formula & symmetry & functional & cell volume per atom [Å³/atom] & experimental value \\
\hline
In$_{8}$Mo$_{12}$O$_{47}$ & P1 & DFT-r2SCAN & 18 & - \\
CdAl$_{4}$As$_{4}$S & Cm & r2SCAN+rVV10 & 23 & - \\
Cd$_{3}$Ga$_{2}$Te$_{6}$ & C2 & DFT-r2SCAN & 34 & - \\
Ag$_{2}$SeF$_{6}$ & P4$_{2}$/mnm & r2SCAN+rVV10 & 16 & - \\
MgSc$_{6}$S$_{8}$ & P$\bar{1}$ & DFT-r2SCAN & 19 & - \\
SrLa4ON4 & I4/m & DFT-r2SCAN & 18 & - \\
Ti$_{4}$Pb & I4/m & DFT-r2SCAN & 18 & - \\
YSc$_{3}$P$_{4}$ & Cmmm & r2SCAN+rVV10 & 20 & - \\
fergusonite holmium orthotantalate & C2/c & DFT-r2SCAN & 12 & - \\
Li$_{6}$Ag$_{2}$Sn & P$\bar{3}$m1 & r2SCAN+rVV10 & 17 & - \\
rock-salt lutetium monosulfide & - & r2SCAN+rVV10 & 19 & volume = 18.82 Å³/atom (diffraction) \\
LiSnTe2 & R-3m & r2SCAN+rVV10 & 27 & - \\